Calculated properties

## intermetallic GdPdCd$_{4}$ (Cmcm)
PBE+U results
net moment: 1.23 μB per atom

## wurtzite HgSe (P63mc), on the lattice of CdSe
DFT (PBEsol) results
remark: without LO-TO splitting
top optical phonon: 184 cm⁻¹
observed: unstrained HgSe (F-43m): highest zone-centre phonon 132 cm⁻¹ (far-infrared reflectivity)

## Sr2N (R-3m)
PBE+D3(BJ) results
volume: 28.6 Å³ per atom

## Sn5ZnSe6 (R3)
DFT (PBE) results
lowest optical phonon at the zone centre (negative if imaginary): -33.89 cm⁻¹

## Zr$_{4}$Hf$_{3}$N$_{7}$ (zirconium hafnium nitride) (C2/m), ε$_{biax}$ = +3% in the (001) plane
DFT (PBEsol) results
volume: 12.0 Å³ per atom

## Cu
DFT (PBEsol) results
volume: 11.2 Å³ per atom
observed: volume 11.58 Å³/atom (diffraction)

## Ta2N (P-31m)
DFT (PBEsol) results
density of states within about 0.2 eV of the Fermi level: 0.343 states/eV per atom

## B2 NiMn (Pm-3m), -4.5% uniaxial strain along [111]
PW91 results
density of states within about 0.2 eV of the Fermi level: 0.789 states/eV per atom
mean Fermi velocity: 3.339 10⁵ m/s
spin polarisation near the Fermi level: -61.75 %
largest spin moment on one atom: 3.327 μB

## chalcopyrite BeGeP$_{2}$
PET-OMat-S (machine-learned potential) results
remark: without LO-TO splitting
top optical phonon: 600 cm⁻¹

## ThB$_{12}$ (thorium boride) (Fm-3m), ε$_{biax}$ = +2.4% in the (111) plane
CHGNet 0.3.0 (machine-learned potential) results
energy relative to the unstrained cell: 7.906 meV/atom
mean in-plane stress, positive in tension: 6.449 GPa

## TiO2 (P6222), +2% biaxial strain in the (10-10) plane, other dimensions held
optB88-vdW results
remark: doubtful
hole mass (harmonic mean over directions): 1.713 m_e
observed: unstrained TiO2 (anatase, I41/amd): hole mass 0.8 m_e

## intermetallic Fe$_{2}$Ni (P-3m1), ε$_{biax}$ = -1% in the (0001) plane
DFT (PBE) results
mean Fermi velocity: 3.044 10⁵ m/s
largest spin moment on one atom: 2.481 μB
energy relative to the unstrained cell: 2.391 meV/atom
mean in-plane stress, positive in tension: -3.749 GPa

## KLaSn$_{2}$O$_{6}$ (potassium lanthanum tin oxide) (P4/mmm)
r2SCAN meta-GGA results
calculated smallest direct gap: 2.816 eV

## CoNi$_{3}$Ge$_{2}$Si$_{2}$ (Pm), ε$_{biax}$ = +1% in the (001) plane
SevenNet-l3i5 (machine-learned potential) results
energy relative to the unstrained cell: 1.268 meV/atom
mean in-plane stress, positive in tension: 1.582 GPa

## Ti (Im-3m)
DFT (PBE) results
density of states within about 0.2 eV of the Fermi level: 2.319 states/eV per atom
mean Fermi velocity: 2.970 10⁵ m/s

## In$_{2}$SeS (P-6m2), +2% biaxial strain in (0001), no Poisson relaxation
r2SCAN+D3(BJ) results
hole mass (harmonic mean over directions): 0.247 m_e
energy relative to the unstrained cell: 6.558 meV/atom
mean in-plane stress, positive in tension: 1.850 GPa

## NaLi$_{3}$H$_{8}$N$_{4}$ (C2), under 4.5 GPa pressure
HSE06 hybrid DFT results
calculated smallest direct gap: 4.926 eV

## 3C-SiC (F-43m)
DFT (PBEsol) results
remark: without LO-TO splitting
top optical phonon: 786 cm⁻¹
observed: highest zone-centre phonon 797.5 cm⁻¹ (3C (zinc blende), 292 K, FTIR reflectance)

## ScSi2NbO8 (I-4m2)
DFT (PBE) results
lowest optical phonon at the zone centre (negative if imaginary): 139.1 cm⁻¹
mean electronic relative permittivity: 4.703
long-wavelength refractive index (mean over directions): 2.169
birefringence (extraordinary less ordinary index): 0.069

## Ti2SiGeO8 (Imm2), -3% biaxial strain in the (001) plane, other dimensions held
PET-OMat-S (machine-learned potential) results
energy relative to the unstrained cell: 26.87 meV/atom
mean in-plane stress, positive in tension: -15.97 GPa

## InGaSe$_{2}$ (indium gallium selenide), nanosheet, uniaxial strain ε$_{yy}$ = +0.8%, y in-plane and ⊥ shortest lattice vector
SCAN results
remark: doubtful
electron affinity: 4.41 eV

## YHg (Pm-3m)
optB88-vdW results
remark: without LO-TO splitting
top optical phonon: 95 cm⁻¹

## Ge$_{9}$SnSi$_{2}$ (Cm), +3% [010] uniaxial strain
PET-OMat-S (machine-learned potential) results
volume: 24.6 Å³ per atom

## Hf$_{2}$NbTiO$_{8}$ (hafnium niobium titanium oxide) (P-42m)
DFT (PBEsol) results
density: 8.281 g/cm³
mean distance to the nearest neighbour: 1.959 Å
lattice constant a: 5.029 Å
lattice constant c: 4.961 Å
mean distance from the Nb site to its 8 nearest neighbours: 2.192 Å